At the r²SCANh level, In2Se5 (Cc) shows a calculated electronic band gap of 1.97 eV.
According to HSEsol, an isolated sheet of Nb2S3Te (remark: doubtful) has a work function φ of 5.99 eV.
At the HSE06+D3(BJ) level, C7H8Se (P2_1) shows a calculated electronic band gap of 4.22 eV.
At the rVV10 level, C10H16N4O4 (P2_1/c) (remark: without LO-TO splitting) shows a top zone-centre optical mode of 3108 1/cm.
At the HSE06 level, LaN2OTa (P3_221) shows a mean atomic volume of 13.2 Å³ per atom.
According to r²SCAN+rVV10, PbSeSnTe (Amm2) has a mean atomic volume of 29.9 Å³ per atom.
At the PBEsol level, Ta4Nb5 (P-3m1) shows a N(E) within ~0.2 eV of E_F of 1.375 states/eV per atom.
In the lab, unstrained Ca3Cl2Cu2O4 (I4/mmm) shows c = 21.349 Å (powder). At the r²SCAN level, Ca3Cl2Cu2O4 (I4/mmm) ((100) biaxial strain, ε = -1%) shows a unit-cell edge length c of 21.22 angstrom, a mass per unit volume of 4.056 g/cm³, a mean distance to the closest neighbouring atom of 2.224 angstrom, a smallest first-neighbour distance of oxygen of 1.906 angstrom, a maximum first-shell bond length around oxygen of 1.938 angstrom and a (100) out-of-plane strain of 0.653 %.
At the vdW-DF-C09 level, GeSSnTe (Pm) (+3% axial strain in the [010] direction) shows a conduction-band effective mass of 0.23 m_e.
At the SevenNet-0 (machine-learned potential) level, AlBaCa2FO4 (I4/mcm) shows a softest optical mode frequency at q = 0 (negative if unstable) of 84.15 1/cm.
According to HSEsol, Cu6Si (R-3m) has a N(E) within ~0.2 eV of E_F of 0.214 states/eV per atom.
At the PBEsol level, Cu2Ni7 (C2/m) shows a N(E) within ~0.2 eV of E_F of 1.489 states/eV per atom, a spin polarization around the Fermi energy of -71.07 % and a highest spin magnetic moment among all atomic sites of 0.544 Bohr magnetons.
In experiments on unstrained Fe3C (Pnma), the volume is 9.70 Å³/atom (320 K, diffraction). At the PBEsol level, ε-iron carbide ((0001) biaxial strain, ε = -1.5%) shows a mean atomic volume of 9.5 Å³ per atom.
According to SevenNet-0 (machine-learned potential), Au3Cu3Pt2 (Pm) (Pm configuration, 33% heteroatomic pairs) has a configurational energy relative to the ordered P2/m structure containing 67% unlike pairs of 60.55 meV per atom.
At the Stillinger-Weber (force field) level, silicon (C2/m) ((010) biaxial strain, ε = +1.2%) shows a softest optical mode frequency at q = 0 (negative if unstable) of 117.9 1/cm.
At the PET-MAD-S 1.6 (machine-learned potential) level, Mo3B2 (P4/mbm) shows an E_f of -0.40 eV per atom.
According to PBEsol, Fe3Ti5 (Cmmm) has a bulk modulus B_0 of 175 GPa.
According to PET-OMat-S (machine-learned potential), CGeLaMo2Si (P4mm) has a VRH shear modulus G of 88.07 GPa, a Hill-averaged Young's modulus of 221.4 GPa, a C11 of 328.9 GPa, a C12 of 77.42 GPa, a C13 of 80.45 GPa and a C33 of 244.4 GPa.
According to AM05, NbRu3Sn2V (R3m) (remark: doubtful: it includes the strain energy of another functional's geometry) has an E_f of -0.20 eV per atom.
At the rev-vdW-DF2 level, AgAl4 (R-3m) shows a N(E) within ~0.2 eV of E_F of 0.321 states/eV per atom.
According to HSE06, CdMnSi (P4/nmm) (remark: not the ground state) has a N(E) within ~0.2 eV of E_F of 0.335 states/eV per atom, a spin polarization around the Fermi energy of -26.63 % and a highest spin magnetic moment among all atomic sites of 4.183 Bohr magnetons.
According to PET-OMat-S (machine-learned potential), SrCa3Au4 (P3m1) (remark: without LO-TO splitting) has a top zone-centre optical mode of 205 1/cm.
At the WC level, Ir2CoAl4 (P4/mmm) (on the lattice of Cu2CoAl4) shows a calculated electronic band gap of 0.00 eV.
According to r²SCAN, As5Ga4In (Cm) has a mean atomic volume of 23.8 Å³ per atom.